[vdW-DF-cx] GeSc2S4 (No. 12) (remark: doubtful): electron effective mass = 0.76 m₀
[hybrid DFT (HSE06)] VNbTaN3 (No. 156), biaxial ε_∥ = +0.5%, (0001) plane: V/N = 10 Å^3/atom
[DFT (PBEsol)] Pt3CaSi2 (No. 191): V/N = 17 Å^3/atom
[rVV10] C12H4Br4O2 (No. 14): V/N = 14 Å^3/atom [lab value: volume 14.55 Å³/atom (100 K, diffraction)]